Calculations on PdK2Se2 [Cmc2_1] with r²SCAN yield a cell volume per atom of 28.0 Å^3/atom.

Calculations on L10 RhV (at 9 gigapascals) with HSE06 yield a cell volume per atom of 12.8 Å^3/atom. In experiments on RhV (P4/mmm) at ambient pressure, the volume is 13.58 Å³/atom (diffraction).

With GGA-PBEsol, we obtain for TaF3Cl [Pm-3m] (cell parameters taken from VF3Cl) an electronic DOS in a window of about ±0.2 eV centered on the Fermi energy of 0.299 states/eV per atom.

Calculations on Au5Mo [P-62m] with HSE06 (remark: doubtful: the run may have ended in a false, metastable or unconverged electronic or spin state) yield an electronic DOS in a window of about ±0.2 eV centered on the Fermi energy of 0.336 states/eV per atom, a DOS spin polarization near E_F of 10.35 % and a maximum site-projected spin moment of 1.225 μ_B.

With r²SCAN, we obtain for PtRh3Ca2 [R-3m] (at 2.5 gigapascals) a unit-cell edge length a of 5.281 angstrom, a lattice parameter c of 13.10 angstrom, a crystallographic density D_x of 9.194 g/cc and an average nearest-neighbor distance of 2.797 angstrom.

Calculations on Ni3Pt4Cr [I4/mmm] with HSE06 yield a theoretical energy gap of 0.00 eV.

With HSE06, we obtain for CuPt4Co3 [P4/mmm] a bulk modulus B of 182 GPa.

With HSE06+D3(BJ), we obtain for WNb2VSe8 [Pmm2] (remark: doubtful: it includes the strain energy of another functional's geometry) an E_f of -0.84 eV/atom.